Calculated properties

TiAuAl, film with its surfaces parallel to the (11-20) planes, thickness of about 9 Å, with substitution of the outermost Al by Cd
functional: DFT (r2SCAN)
density of states within about 0.2 eV of the Fermi level: 1.012 states/eV per atom

NbPtGe(0 1 0) slab (P2₁/m), film thickness 5.8 Å
functional: HSE03
density of states within about 0.2 eV of the Fermi level: 0.663 states/eV per atom

ordered Pb₄Se₂.₅S₀.₅ (C2/m)
functional: DFT (LDA)
remark: doubtful: it includes the strain energy of another functional's geometry
formation energy: -0.40 eV per atom

K₂VBr₆(0 0 1) slab (C2/m), film thickness 17.8 Å
functional: DFT (PBEsol)
surface energy: 0.07 J/m²

PtSSe (R-3m)
functional: rVV10
remark: doubtful: the average over energy may be far from the value at the Fermi level itself, and can even change the other way
density of states within about 0.4 eV of the Fermi level: 0.168 states/eV per atom

Cu2Sb-type manganese aluminum germanide
functional: DFT (r2SCAN)
density of states within about 0.4 eV of the Fermi level: 0.350 states/eV per atom
spin polarisation near the Fermi level: 30.84 %
largest spin moment on one atom: 2.590 μB
experimental value: ordered moment = 1.7 μB (Cu2Sb type, for Mn, M(I) site)

W₂SnS₄Se₂ (Cm)
functional: PET-MAD-S 1.6+D3(BJ) (machine-learned potential)
bulk modulus: 48 GPa

CaRuGa2 (R-3m), (11-20) surface, 4.2 Å film
functional: DFT (r2SCAN)
mean distance to the nearest neighbour: 2.565 Å
distance between the film's outermost nuclei: 2.666 Å
shortest distance between two atoms: 2.414 Å

Ba₂AuCu(0 1 0) slab (Amm2), film thickness 9.1 Å
functional: hybrid DFT (HSE06)
work function: 2.68 eV

DyAl, (110) film, about 10 Å thick, with Lu for the outermost Dy
functional: PBEsol+SOC
density of states within about 0.2 eV of the Fermi level: 2.084 states/eV per atom
largest spin moment on one atom: 4.520 μB
largest orbital moment on one atom, in size: 2.825 μB

NbSe2IBr (P-1), S substituting for I, 1 in 6
functional: r2SCAN+D3(BJ)-ATM
calculated widest gap near the Fermi level: 0.555 eV
calculated gap between filled and empty levels: 0.555 eV

MoNiP (Pnma)
functional: PET-OMat-S (machine-learned potential)
formation energy: -0.55 eV per atom

Cs₂ScCoBr₆(10-10) slab (P-3m1), film thickness 19.7 Å
functional: DFT (r2SCAN)
net magnetic moment: 0.20 μB per atom

Ba₃Y₄O₉ (R3), Au_Y defect (site 4 of 4), 6.25% Au doping
functional: RS-DDH
remark: doubtful
calculated widest gap near the Fermi level: 3.172 eV
experimental value: undoped Ba3Y4O9 (R3): band gap = 5.59 eV (powder, diffuse reflectance)

TiCoGe (P31m), Sb_Ge defect (next to 6 Co and 3 Ti), 1 out of 9
functional: DFT (PBEsol)
remark: doubtful: the cells may be in different spin or electronic states, so their differences needn't come from the stated change
density of states within about 0.4 eV of the Fermi level: 0.774 states/eV per atom
spin polarisation near the Fermi level: 0.12 %
net spin moment of the cell: 0.322 μB
largest spin moment on one atom: 0.349 μB

wurtzite MgTe (P63mc), Co substituting for Mg, 1 in 24
functional: DFT (PBEsol)
calculated gap between filled and empty levels: 0.850 eV

Si₃Ge₂Sn(1 0 0) slab (I-4m2), hydrogen-terminated film, 4.0 Å thick
functional: HISS
electron affinity: 2.82 eV

AuAg₄, film with its surfaces parallel to the (10-11) planes, ~10 Å thick ({733} of the parent cubic lattice)
functional: DFT (PBEsol)
work function: 4.48 eV

Y₂RhSi₂ (C2/m), Ag_Rh defect, 1 out of 6
functional: DFT (PBEsol)
density of states within about 0.4 eV of the Fermi level: 0.635 states/eV per atom

Ru₂PtNiAl₄(11-20) slab (R-3m), film thickness 6.3 Å
functional: DFT (r2SCAN)
surface energy: 2.03 J/m²

Zn4S3Te (R3m)
functional: DFT (r2SCAN)
calculated band gap: 0.71 eV

FrK2AgAu2Bi2 (C2/m)
functional: DFT (PBEsol)
transverse speed of sound in a polycrystal: 1.190 km/s
elastic Debye temperature: 123.7 K

HfNi₆Ge₆ (P6/mmm)
functional: PET-OMat-S (machine-learned potential)
shear modulus (Hill average): 57.89 GPa
Young's modulus (Hill average): 153.3 GPa
elastic constant C11: 202.3 GPa
elastic constant C12: 106.8 GPa
elastic constant C13: 96.80 GPa
elastic constant C33: 319.8 GPa

VIr₂Te₄Se₂ (Cm)
functional: SevenNet-0 (machine-learned potential)
bulk modulus: 55 GPa